{"compound": "WGe2", "space_group": "I4/mmm, No. 139", "system": "+0.5% uniaxial strain along [110]", "method": "PET-MAD-S 1.6 (machine-learned potential)", "remark": "without LO-TO splitting", "highest phonon wavenumber at q = 0 (without LO–TO splitting) [1/cm]": 264}
{"compound": "Sc2Mn3Ir", "space_group": "R-3m, No. 166", "method": "HSE06 hybrid DFT", "remark": "doubtful: it relaxed to a cell whose proportions differ from the given one's by over 8%; without LO-TO splitting", "highest phonon wavenumber at q = 0 (without LO–TO splitting) [1/cm]": 325}
{"compound": "Ti3Ag", "space_group": "Pm-3n, No. 223", "system": "-1% biaxial strain in the (001) plane", "method": "HSE06 hybrid DFT", "remark": "without LO-TO splitting", "highest phonon wavenumber at q = 0 (without LO–TO splitting) [1/cm]": 314}
{"compound": "hexagonal CrSi2", "system": "-2.4% uniaxial strain along [0001]", "experimental value": "unstrained CrSi2 (P6422): highest zone-centre phonon 456 cm⁻¹ (single crystal, 295 K, circularly polarised Raman)", "method": "r2SCAN meta-GGA", "remark": "without LO-TO splitting", "highest phonon wavenumber at q = 0 (without LO–TO splitting) [1/cm]": 512}
{"compound": "Ba2CuAuO4", "space_group": "P4/mmm", "system": "-3% biaxial strain in the (100) plane, other dimensions held", "method": "SevenNet-0 (machine-learned potential)", "remark": "without LO-TO splitting", "highest phonon wavenumber at q = 0 (without LO–TO splitting) [1/cm]": 623}
{"compound": "ScSnIO6", "space_group": "P312, No. 149", "method": "GGA-PBEsol", "remark": "without LO-TO splitting", "highest phonon wavenumber at q = 0 (without LO–TO splitting) [1/cm]": 611}
{"compound": "KSc2F7", "space_group": "Cmmm, No. 65", "method": "GGA-PBEsol", "remark": "without LO-TO splitting", "highest phonon wavenumber at q = 0 (without LO–TO splitting) [1/cm]": 532}
{"compound": "MgCdZn4O6", "space_group": "Pmm2, No. 25", "method": "GGA-PBEsol", "remark": "without LO-TO splitting", "highest phonon wavenumber at q = 0 (without LO–TO splitting) [1/cm]": 589}
{"compound": "Ir2AgAuSn8", "space_group": "I4/mmm, No. 139", "method": "MACE-MPA-0 (machine-learned potential)", "remark": "without LO-TO splitting", "highest phonon wavenumber at q = 0 (without LO–TO splitting) [1/cm]": 144}
{"compound": "ZrCl4", "space_group": "I-42m, No. 121", "system": "at 8 GPa", "method": "SevenNet-l3i5+D3(BJ) (machine-learned potential)", "remark": "without LO-TO splitting", "highest phonon wavenumber at q = 0 (without LO–TO splitting) [1/cm]": 431}
{"compound": "BeCdSeTe", "space_group": "I2_12_12_1, No. 24", "method": "r2SCAN meta-GGA", "remark": "without LO-TO splitting", "highest phonon wavenumber at q = 0 (without LO–TO splitting) [1/cm]": 463}
{"compound": "Ba2Cu2Cd2S5", "space_group": "C2/m, No. 12", "system": "+1% uniaxial strain along [001]", "method": "r2SCAN meta-GGA", "remark": "without LO-TO splitting", "highest phonon wavenumber at q = 0 (without LO–TO splitting) [1/cm]": 297}
{"compound": "Ti3S2Te4", "space_group": "P3m1, No. 156", "method": "r2SCAN+rVV10", "remark": "without LO-TO splitting", "highest phonon wavenumber at q = 0 (without LO–TO splitting) [1/cm]": 336}
{"compound": "wurtz-stannite Cu2CdSiSe4", "system": "+3% uniaxial strain along [010]", "method": "HSE06 hybrid DFT", "remark": "without LO-TO splitting", "highest phonon wavenumber at q = 0 (without LO–TO splitting) [1/cm]": 424}
{"compound": "Ta6CN5", "space_group": "R32, No. 155", "method": "GGA-PBEsol", "remark": "without LO-TO splitting", "highest phonon wavenumber at q = 0 (without LO–TO splitting) [1/cm]": 701}
{"compound": "ordered KVBr2.5Cl0.5", "space_group": "Amm2, No. 38", "method": "HSE06 hybrid DFT", "remark": "not the ground state; without LO-TO splitting", "highest phonon wavenumber at q = 0 (without LO–TO splitting) [1/cm]": 294}